Calculated properties

We ran HSE12 on Sn2HfGeO6 (No. 146) (lattice parameters set to Sn2HfSiO6 values) and found that its calculated smallest direct gap is 4.005 eV.

We ran HSE06 on Ba2SrIn3Sn3H3 (No. 146) and found that its calculated smallest direct gap is 0.985 eV and its median energy of the optical transitions is 2.962 eV.

Experimentally, MgSiP2 (I-42d) has a band gap of 2.2 eV. When chalcopyrite MgSiP2 (I-42d) is calculated with GW (G0W0@r2SCAN), the calculated smallest direct gap is 2.196 eV.

When PbSc2ZrO6 (R32) is calculated with r2SCAN, the calculated smallest direct gap is 2.830 eV.

We ran DD-r2SCANH on Ga4AlP5 (No. 119) (6 GPa) and found that its calculated smallest direct gap is 2.250 eV and its median energy of the optical transitions is 5.700 eV.

Experimentally, Bi2Se3 (R-3m) has a band gap of 0.3 eV (quintuple-layer structure, ARPES). When α-Bi2Se3 is calculated with revM11, the calculated smallest direct gap is 5.365 eV.

When Ba4PTe2Br (No. 139) is calculated with HSE06, the calculated smallest direct gap is 1.654 eV, the shear modulus (Hill average) is 16.55 GPa, the Young's modulus (Hill average) is 41.70 GPa, the elastic constant C11 is 70.42 GPa, the elastic constant C12 is 11.11 GPa and the elastic constant C13 is 12.86 GPa.

We ran HSE06 on Ga2Al5P7 (No. 160) (ε = +2% along [11-20], all other strain components zero) and found that its calculated smallest direct gap is 2.775 eV, its energy relative to the unstrained cell is 3.931 meV/atom and its uniaxial stress, positive in tension is 3.357 GPa.

We ran M06-SX on C8H10P2 (P21/c) (at 2 GPa) and found that its calculated smallest direct gap is 4.537 eV.

When TaNbO5 (Pm) is calculated with WC, the calculated smallest direct gap is 2.414 eV.

In the lab, unstrained ZnSe (zincblende, F-43m) shows a band gap of 2.7 eV (298 K). When ZnSe (No. 186) (-0.8% uniaxial deformation along [11-20]) is calculated with LDA, the calculated smallest direct gap is 1.148 eV.

Experimentally, Se (P3221) has a smallest direct gap of 1.95 eV (at an unstated temperature). Experimentally, Se (trigonal, P3121) has a hole mass of 1.4 m_e (density-of-states). We ran HSE06+D3(BJ) on Se (No. 20) and found that its calculated smallest direct gap is 2.037 eV and its hole mass (harmonic mean over directions) is 0.839 m_e.

We ran HSE06 on In4AlP4As (No. 160) (+2% (11-20) biaxial strain) and found that its calculated smallest direct gap is 0.995 eV, its energy relative to the unstrained cell is 8.693 meV/atom and its mean in-plane stress, positive in tension is 2.743 GPa.

When Y3AlO6 (No. 146) (9 GPa) is calculated with WC, the calculated smallest direct gap is 4.593 eV.

We ran HSE06+D3 on CS2 (No. 64) (1 GPa) and found that its calculated smallest direct gap is 3.856 eV and its hole mass (harmonic mean over directions) is 1.133 m_e.

We ran HSE06+D3 on C2HgN2 (I-42d) (+4.5% shear strain between [110] and [001]) and found that its calculated smallest direct gap is 6.478 eV, its hole mass (harmonic mean over directions) is 2.352 m_e, its energy relative to the unstrained cell is 0.218 meV/atom and its shear stress is 0.193 GPa.

We ran evGW0@r2SCAN on CdH12TeO9 (No. 146) and found that its calculated smallest direct gap is 7.125 eV.

We ran r2SCAN on SnMg7S6Se2 (No. 156) and found that its calculated smallest direct gap is 1.615 eV.

We ran r2SCAN+D3(BJ) on SnS2O6 (No. 164) and found that its calculated smallest direct gap is 3.662 eV.

When C6Cl4O2 (No. 14) (-1.5% (001) biaxial strain) is calculated with GW (G0W0@r2SCAN), the calculated smallest direct gap is 4.198 eV.

We ran M06-2X on InYAl2N4 (No. 156) (+3% biaxial (0001) strain at constant perpendicular cell length) and found that its calculated smallest direct gap is 4.892 eV.

When RbAgSiF6 (P312) is calculated with r2SCAN, the calculated smallest direct gap is 3.786 eV.

We ran r2SCAN on Zn3SbI3 (No. 6) and found that its calculated smallest direct gap is 1.460 eV.

We ran LDA on Pb2ZrSnO6 (No. 123) and found that its calculated smallest direct gap is 2.317 eV.